Simulation summary

We ran LDA on CaNb2In4 [I4/mmm, no. 139] and found that its DOS within ~0.2 eV of EF is 0.679 states/eV per atom.
When TiAlN2 [Pmma, no. 51] is calculated with HSE, the calculated Eg is 0.0 eV.
We ran GGA-PBEsol on Sr2RhNiSi2 [P-4m2, no. 115] and found that its DOS within ~0.2 eV of EF is 0.621 states/eV per atom.
When ordered HgS0.6Se0.4 [Cm, no. 8] (+2.4% strain along the [010] axis, no transverse cell relaxation) is calculated with GGA-PBEsol, the calculated Eg is 0.0 eV.
When NaCuMnSe2 [Cm, no. 8] is calculated with r²SCAN, the lattice parameter along the a axis is 7.085 angstrom, the cell length b is 4.093 angstrom, the c lattice constant is 7.146 angstrom, the crystal density is 4.799 g/cm^3, the average distance from each atom to its closest neighbor is 2.579 angstrom and the angle between the a and c axes of the conventional cell is 90.06 deg.
When VNi3Se4 [P-43m, no. 215] is calculated with PBEsol+DMFT, the maximum dynamically screened moment of a d shell in the paramagnetic state is 0.271 μ_B, the largest equal-time local magnetic moment of any d shell is 1.832 μ_B and the mass enhancement m*/m is 1.651.
When Mn5Sn2Si [Cmmm, no. 65] is calculated with GGA-PBEsol, the crystal density is 8.663 g/cm^3, the average distance from each atom to its closest neighbor is 2.501 angstrom, the lattice parameter along the a axis is 5.930 angstrom, the cell length b is 11.78 angstrom, the c lattice constant is 5.930 angstrom and the Mn-site bond distance averaged over the first neighbor shell is 2.657 angstrom.
We ran optB88-vdW on CSe2 [P42/mnm] (at 1.5 GPa) and found that its mean atomic volume is 26 Å³ per atom.
We ran LDA on AgBi2F8 [C2/m, no. 12] (remark: doubtful: it includes the strain energy of another functional's geometry) and found that its enthalpy of formation is -2.2 eV atom⁻¹.
We ran LDA on NpCuNO [P4/nmm, no. 129] and found that its net magnetization is 0.7 μB/atom.
When wurtzite mercuric telluride is calculated with Stillinger-Weber (force field) (remark: without LO-TO splitting), the maximum zone-center phonon frequency (no LO-TO splitting) is 171 cm⁻¹. Measurements on HgTe (zinc blende, F-43m) find a highest zone-centre phonon of 116 cm⁻¹ (film, 1.5 K, resonant Raman scattering).
We ran GGA-PBEsol on Ta4Ag [I4/m, no. 87] and found that its C33 is 250.4 GPa, its C44 is 77.33 GPa, its ν (Hill average) is 0.357, its polycrystalline longitudinal elastic wave velocity vl is 4.137 km s⁻¹, its isotropic aggregate VS is 1.949 km s⁻¹ and its ΘD (elastic) is 250.9 K.